First-principles data

Compound  Space group  Case  Functional  Remark  Result  measured
Al4Cl4S3Se  P3m1  -  rVV10  -  bulk modulus B_0 28 GPa  -
InGa4Sb5  Imm2  -  PBEsol  -  bulk modulus B_0 49 GPa  -
MgCd2PbSSe3  Pm  -  HSE06  -  frequency of the lowest Γ-point optical mode (negative values denote imaginary frequencies) 31.54 cm-1  -
Al2BaLaO6  Fm-3m  -  PBEsol  without LO-TO splitting  top zone-centre optical mode 707 cm-1  -
GaAl3N4  P-43m  -  HSE06  -  calculated minimum vertical band gap 4.658 eV  Al0.75Ga0.25N (alloy, wurtzite, P63mc): band gap 5.25 eV (film, 300 K, deep-UV photoluminescence)
ZrPbPtS6  P3m1  -  LDA  -  calculated minimum vertical band gap 0.874 eV  -
HfZrTiS6  P3m1  -  r2SCAN+D3(BJ)  -  directionally averaged hole effective mass (harmonic mean) 0.776 m0; Hill shear modulus 27.74 GPa; E_VRH 67.41 GPa; elastic tensor component C11 148.8 GPa; elastic tensor component C12 28.96 GPa  -
MAX-phase CGeV2  -  -  r2SCAN  -  electron-phonon resistivity at 300 K 29.3 micro-ohm cm  resistivity 21 μΩ cm (295 K)
GaGeSb  P-3m1  -  HSE06  -  cell volume per atom 27.1 A^3/atom  -
F6MoSr  P312  ε_biax = -0.8% in the (11-20) plane  AM05  -  cell volume per atom 16.4 A^3/atom  -
Ca3Cu2Mg  P4/mmm  ε_biax = -0.5% in the (100) plane  r2SCAN  -  electronic density of states near the Fermi level (within about 0.2 eV) 0.786 states/eV per atom  -
Cd2Se3Zn  Cc  -  PBEsol  -  frequency of the lowest Γ-point optical mode (negative values denote imaginary frequencies) 37.06 cm-1  -
YCd2NbO6  R3  -  PBEsol  -  Debye characteristic temperature from elastic data 426.4 K  -
CuGa3P2Te2  P-4m2  -  PET-OMat-S+D3(BJ) (machine-learned potential)  -  elastic tensor component C44 44.51 GPa; isotropic Poisson ratio (VRH) 0.287; longitudinal wave velocity of the polycrystalline aggregate 4.596 km s⁻¹; isotropic aggregate V_S 2.513 km s⁻¹; Debye characteristic temperature from elastic data 291.9 K  -
Al5Ti  C2/m  -  HSE06  doubtful: it includes the strain energy of another functional's geometry  formation energy -0.15 eV per atom  -
N5Sc3Y2  C2/m  -  PBEsol  -  formation energy -1.92 eV per atom  -
cadmium orthosilicate  I4/mmm  using the Sr2SiO4 cell parameters  vdW-DF3-opt2  without LO-TO splitting  top zone-centre optical mode 583 cm-1  -
Li2Na2O4Pt  C2/m  -  HSE06  -  calculated minimum vertical band gap 3.507 eV  -
HfMo2Ta8Ti  P-1  -  r2SCAN  -  bulk modulus B_0 188 GPa  -
ClSbSe  P2_1/m  using the AsSeCl cell parameters  LDA (VWN)  -  calculated band gap 0.74 eV  -
O6SeSnZn  P312  using the CdSnSeO6 cell parameters  r2SCAN  -  ⟨d_NN⟩ 1.913 Å; ⟨d⟩ from the Zn site to its 6 NNs 2.289 Å  -
zinc-blende aluminium arsenide  -  shear strain of +3% between the [001] and [110] directions  PBEsol+SOC  -  calculated minimum vertical band gap 1.682 eV  unstrained AlAs (F-43m): smallest direct gap 2.9 eV (300 K)
Br2ClInMg  P4/mmm  -  TPSSh  -  calculated band gap 3.40 eV  -
AgBaSn  P-6m2  -  r2SCAN  -  ρ_calc 6.380 g/cm³; ⟨d_NN⟩ 3.127 Å; unit-cell parameter a 4.987 Å; unit-cell edge length c 4.397 Å; ⟨d⟩ from the Ag site to its 3 NNs 2.879 Å  -